DFT results

## Sr4BiSbBr2 (P21/m), 2 + 2 superlattice
DFT-r2SCAN results
average volume per atom: 37.5 Å³/atom

## SrNiCu2 (R3m)
DFT-PBEsol results
average volume per atom: 18.5 Å³/atom

## SrZrAs2 (P6_3/mmc)
DFT-PBEsol results
average volume per atom: 24.1 Å³/atom

## Sr4RhAu (P4/mmm), 1 + 1 superlattice
WC results
average volume per atom: 32.2 Å³/atom

## EuAgAs (P6_3/mmc)
SevenNet-0 (machine-learned potential) results
average volume per atom: 24.2 Å³/atom
expt.: volume = 23.86 Å³/atom (diffraction)

## BaSrCd2Sb4 (P4mm), 3 + 3 superlattice
DFT-HSE06 results
average volume per atom: 31.0 Å³/atom

## MgFePd2 (Pmmm)
DFT (LDA) results
remark: not the ground state
average volume per atom: 13.9 Å³/atom

## HfZrSiGeSe8 (P2), 2 + 2 superlattice
DFT-r2SCAN results
average volume per atom: 22.5 Å³/atom

## Fe2TiSi (Fm-3m)
PET-OMat-S+D3(BJ) (machine-learned potential) results
average volume per atom: 11.1 Å³/atom

## ordered Si0.5Sn0.25Ge0.25 (P-4m2), 2 + 2 superlattice
DFT-PBEsol results
average volume per atom: 24.0 Å³/atom

## LiLuPdSi (F-43m)
DFT-PBEsol results
average volume per atom: 15.5 Å³/atom

## ordered Hf0.5Zr0.5Nb (Cmm2)
vdW-DF2 results
average volume per atom: 21.5 Å³/atom

## MoNi3 (P4/mmm)
DFT-PBEsol results
average volume per atom: 11.6 Å³/atom
expt.: MoNi3 (Pmmn): volume = 11.90 Å³/atom (diffraction)

## anatase titanium(IV) oxide (I4_1/amd)
PBEsol+U results
average volume per atom: 11.7 Å³/atom
expt.: volume = 12.01 Å³/atom (diffraction)

## TiAu2 (I4/mmm)
DFT-r2SCAN results
average volume per atom: 16.9 Å³/atom
expt.: volume = 16.74 Å³/atom (diffraction)

## MgIr2CoC (P4/mmm)
DFT-PBEsol results
average volume per atom: 12.3 Å³/atom

## MgTaPtAu (P4/mmm), 2 + 2 superlattice
MACE-MPA-0 (machine-learned potential) results
average volume per atom: 16.9 Å³/atom

## Pt2B (Pnnm)
MACE-MPA-0 (machine-learned potential) results
average volume per atom: 13.4 Å³/atom

## Zr4CoRh (P4/nmm), 2 + 2 superlattice
DFT-PBEsol results
average volume per atom: 18.1 Å³/atom

## LaYIr2As2 (Pmm2), 2 + 2 superlattice
DFT-r2SCAN results
average volume per atom: 21.2 Å³/atom

## PdPtNi6 (P-3m1), 2 + 2 superlattice
DFT-PBEsol results
average volume per atom: 11.6 Å³/atom

## Po3As2 (R-3m)
rev-vdW-DF2 results
average volume per atom: 30.2 Å³/atom

## CdHgS2 (P4/nmm), 4 + 4 superlattice
DFT-PBEsol results
average volume per atom: 20.1 Å³/atom

## ordered Cr2Al0.5Ga0.5 (P4/mmm), 1 + 1 superlattice
AM05 results
average volume per atom: 12.1 Å³/atom